Computed values

Calculations on monoclinic BaCa3Ge4O12 in Pm ((100) in-plane biaxial strain of -2.4%) with PET-OMat-S (machine-learned potential) yield a cell volume per atom of 10.9 Å3/atom.
Calculations on cubic Hf2Fe6B in Fm-3m with r²SCAN yield a cell volume per atom of 12.4 Å3/atom.
Calculations on rhombohedral In3Ga3PAs5 in R3 (uniaxial strain ∥ [0001]: -1%) with vdW-DF2 yield a cell volume per atom of 28.4 Å3/atom.
Calculations on rocksalt CaO in Fm-3m ((110) in-plane biaxial strain of -2.4%) with r²SCAN yield a cell volume per atom of 13.3 Å3/atom. In experiments on unstrained CaO (Fm-3m), the volume is 13.92 Å³/atom (298 K, diffraction).
Calculations on Ge6Se5Te in C2/m (at 4 GPa) with BLYP yield a cell volume per atom of 24.5 Å3/atom.
Calculations on tetragonal Rb2CaF2I2 in I4/mmm with PBEsol+D3 yield a cell volume per atom of 27.6 Å3/atom.
With r²SCAN, we obtain for orthorhombic Nb4W2Si3Ge in Immm a cell volume per atom of 15.5 Å3/atom.
Calculations on cubic Ag15P4S16Cl3 in I-43d ((110) in-plane biaxial strain of +1.5%) with r2SCAN+D3(BJ) (remark: doubtful: the cells may differ in a second way, such as a distortion that only some of them made, so their differences needn't come from the stated change) yield a cell volume per atom of 21.2 Å3/atom. In the lab, unstrained Ag15P4S16Cl3 (I-43d) shows a volume of 21.49 Å³/atom (diffraction).
With rev-vdW-DF2, we obtain for tetragonal Nb4CrCuB4 in P4/m a cell volume per atom of 11.4 Å3/atom.
With GGA-PBEsol, we obtain for cubic Zr4BN3 in Pm-3m (at 4 gigapascals) a cell volume per atom of 12.1 Å3/atom.
With PET-OMat-S (machine-learned potential), we obtain for tetragonal VCu in P4/mmm a cell volume per atom of 12.6 Å3/atom.
With GGA-PBEsol, we obtain for hexagonal EuMg5 in P6/mmm a cell volume per atom of 26.3 Å3/atom. Experiment gives EuMg5 (P63/mmc) a volume of 28.07 Å³/atom (diffraction).
With MACE-MPA-0+D3(BJ) (machine-learned potential), we obtain for triclinic C6H16Cu2N2O12 in P-1 (at 1 gigapascals) a cell volume per atom of 9.1 Å3/atom. In experiments on C6H16Cu2N2O12 (P-1) at ambient pressure, the volume is 9.22 Å³/atom (293 K, diffraction).
With GGA-PBEsol, we obtain for rhombohedral Sr2TaZrO6 in R-3 a cell volume per atom of 13.3 Å3/atom.
With GGA-PBEsol, we obtain for hexagonal BaCo2Si in P6_3/mmc ((0001) in-plane biaxial strain of -3.6%) a cell volume per atom of 18.3 Å3/atom.
Calculations on V2MoSe6 in P-6m2 (+2% uniaxial strain along [11-20]) with rev-vdW-DF2 yield a cell volume per atom of 21.0 Å3/atom.
Calculations on trigonal TiRe2S4Se2 in P3m1 with r2SCAN+D3(BJ) yield a cell volume per atom of 20.0 Å3/atom.
Calculations on monoclinic InGeP in Cm with PET-OMat-S (machine-learned potential) yield a cell volume per atom of 21.6 Å3/atom.
With r²SCAN, we obtain for hexagonal Zr6MnSn2 in P-62m (at 4 gigapascals) a cell volume per atom of 20.8 Å3/atom.
Calculations on monoclinic Cu4In3Bi in Cm with PET-MAD-S 1.6 (machine-learned potential) yield a cell volume per atom of 19.1 Å3/atom.
Calculations on AgH2OCl in Pmma (-2% biaxial strain in the (001) plane) with GGA-PBEsol yield a cell volume per atom of 13.1 Å3/atom.
With HSE, we obtain for cubic RhCu7 in Fm-3m a cell volume per atom of 12.2 Å3/atom.
Calculations on tetragonal AgNi3Al4 in P4/mmm with rMS-RPBEl yield a cell volume per atom of 12.9 Å3/atom.
With LDA, we obtain for cubic NiAgAl2 in Fm-3m a cell volume per atom of 13.3 Å3/atom.